Ba2CdSe3 (Pnma): theory against experiment

### Volume
| source | value | notes |
|---|---|---|
| MACE-MPA-0 (machine-learned potential) | 32.41 Å³/atom | calculated |
| r2SCAN+rVV10 | 31.04 Å³/atom | calculated |
| DFT (PBEsol) | 30.18 Å³/atom | calculated |
| r2SCAN meta-GGA | 31.7 Å³/atom | calculated |
| measured | 30.79 Å³/atom | diffraction |